Computed values

| Compound | Space group | System | experiment | Method | Remark | Result |
|---|---|---|---|---|---|---|
| CaI6K4 | R-3c, #167 | - | - | r²SCAN | - | energy of formation -1.7 eV/atom |
| matlockite-type BiIO | - | (001) facet | - | r²SCAN+D4 | - | ionization energy 6.6 eV |
| C2NaO2TaZr2 | R-3m, #166 | - | - | r²SCAN | - | shear modulus 114 GPa; Young's modulus 279 GPa |
| MoO6Sr3 | R-3, #148 | (11-20) facet | - | r²SCAN | may be polar | surface energy 1.4 J/m2 |
| C2WY | Pnma, #62 | - | - | r²SCAN | - | bulk modulus 215 GPa |
| AsInO3 | R-3, #148 | - | - | r²SCAN+rVV10 | - | volume 15 Å³/atom |
| Be7AlAsTe7 | Pmm2 | - | - | HSE06 | - | calculated band gap 2.4 eV |
| D022 Al3V | - | - | - | r²SCAN | - | shear modulus 111 GPa; Young's modulus 260 GPa |
| O12Pb5Tc2 | Cmcm, #63 | - | - | r²SCAN | - | net moment 0.0 μB/atom |
| GeSb4Se7 | C2/m, #12 | - | - | vdW-DF-cx, with faces that a learned potential relaxed and DFT didn't | - | formation energy of a 5 nm particle, from slabs that a learned potential relaxed and DFT didn't -0.156 eV per atom |
| beta-AgGaO2 | - | - | - | r²SCAN | - | net moment 0.0 μB/atom |
| O2Se | Pbcm, #57 | - | - | r²SCAN+rVV10 | - | shear modulus 21 GPa; Young's modulus 52 GPa |
| RbAsSeS5 | Pmn21 | - | - | r²SCAN+rVV10 | - | density 2.93 g/cm³; energy above competing phases 58 meV/atom; cohesive energy 3.09 eV/atom |
| Cd3SiO5 | P42/mcm | - | - | r²SCAN | - | net moment 0.0 μB/atom |
| I8RuZn3 | P63mc, #186 | - | - | HSE06+D3 | - | calculated least direct gap 2.48 eV; density 6.19 g/cm³; energy above competing phases 24 meV/atom |
| SeZr | I41md, #109 | (103) facet | - | r²SCAN | - | surface energy 1.4 J/m2 |
| YMg2SbN4 | P2/c | - | - | r²SCAN+rVV10 | - | bulk modulus 170 GPa |
| MgNb8Ge4C6 | P2/m | - | - | r²SCAN | - | energy of formation -0.5 eV/atom |
| Ba2O6SbTa | R3, #146 | - | - | r²SCAN | - | density 6.91 g/cm³; energy above competing phases 110 meV/atom; cohesive energy 5.90 eV/atom |
| AgHgO4V | Imma, #74 | - | AgHgO4V (C2): volume = 14.04 Å³/atom (293 K, diffraction) | r²SCAN | - | volume 14 Å³/atom |
| Be6NaO36Sc4Si12 | P6/m, #175 | (11-21) facet | - | r²SCAN | - | surface energy 1.3 J/m2 |
| La2O3 | C2/m, #12 | - | - | r²SCAN | - | shear modulus 33 GPa; Young's modulus 87 GPa |
| GeTe | Pnma | interstitial H | - | r²SCAN+rVV10, against HSE06's band edges | - | defect's deepest level, from the nearer band edge 0.08 eV; defect's donor level, below the conduction-band bottom 0.08 eV; defect's acceptor level, above the valence-band top 0.45 eV; formation energy of interstitial H⁺ at the valence-band top 0.95 eV |
| F12LiMg4Rh | I41md, #109 | (101) facet | - | r²SCAN | may be polar | surface energy 0.9 J/m2 |
| BaO11Ti5 | P21/c, #14 | - | volume = 11.77 Å³/atom (diffraction) | r²SCAN | - | volume 12 Å³/atom |
| Ni16Si7Ta3V3 | Fmm2, #42 | - | - | r²SCAN | - | volume 12 Å³/atom |
| Ba5Ge3O | P4/ncc, #130 | (101) facet | - | r²SCAN+rVV10 | - | surface energy 0.6 J/m2 |
| GeSiTe2 | R3m, #160 | - | - | r²SCAN | - | volume 27 Å³/atom |
| HgTa2TiW5 | P4/nmm, #129 | - | - | r²SCAN | - | volume 17 Å³/atom |
| AgCuSiTe4Zn | I-4, #82 | - | - | HSE06 | - | volume 28 Å³/atom |
| AsB4P3 | P63mc, #186 | - | - | r²SCAN+rVV10 | - | density 3.62 g/cm³; energy above competing phases 22 meV/atom; cohesive energy 5.24 eV/atom |
| CuGeSbTe | R3m, #160 | - | - | r²SCAN+rVV10 | - | energy of formation 0.0 eV/atom |